Q: What does r²SCAN+U give for BaMn(CO3)2 (R-3m)?
A: The net spin moment is 0.0 μB/atom.

Task: estimate the r2SCAN meta-GGA result for La2GeTe (P63/mmc).
Answer: B_0 56 GPa

In experiments on Cr4CuFeS8 (F-43m), the volume is 17.36 Å³/atom (diffraction).
Task: estimate the r2SCAN meta-GGA result for spinel Cr4CuFeS8.
Answer: average volume per atom 17 Å³ per atom

Q: What does r2SCAN meta-GGA give for tetragonal FMgMnP (P4/nmm, #129)?
A: The net spin moment is 0.0 μB/atom.

Q: What does r2SCAN meta-GGA give for BaSrZr2O6 (I-42m)?
A: The calculated min. direct gap is 4.07 eV.

Task: estimate the r²SCANh result for hexagonal Be3O4Sr (P-62c, #190).
Answer: calculated min. direct gap 5.48 eV and density 3.68 g/cm^3

Task: estimate the HSE06 hybrid DFT result for monoclinic Be3H8Na2 (C2, #5).
Answer: calculated min. direct gap 5.95 eV

Q: What does r²SCAN+rVV10 give for orthorhombic Cs3PaS4 (Pnma, #62)?
A: The average volume per atom is 39 Å³ per atom.

Q: What does DFT (PBE) give for monoclinic O7S2Sn (Cc, #9)?
A: The net spin moment is 0.0 μB/atom.

Q: What does r2SCAN meta-GGA give for monoclinic O2PbSr (C2/c, #15)?
A: The net spin moment is 0.0 μB/atom.

Q: What does r²SCAN+U+rVV10 give for rhombohedral Cl6FeTl (R-3, #148)?
A: The average volume per atom is 23 Å³ per atom.

Task: estimate the r²SCAN+rVV10 result for tetragonal CuNi4O5 (I4/m, #87).
Answer: net spin moment 0.0 μB/atom

Q: What does r2SCAN meta-GGA give for LiVO2 (P63/mmc) (no spin)?
A: The formation energy is -2.6 eV per atom.

Q: What does r²SCAN+U+rVV10 give for brownmillerite-type Ca2FeMnO5?
A: The net spin moment is 0.0 μB/atom.

Task: estimate the r2SCAN meta-GGA result for Mn2FeOF5 (P-421m).
Answer: average volume per atom 12 Å³ per atom

Q: What does DFT (PBEsol) give for KNaIn2Te4 (I422)?
A: The calculated band gap is 0.7 eV.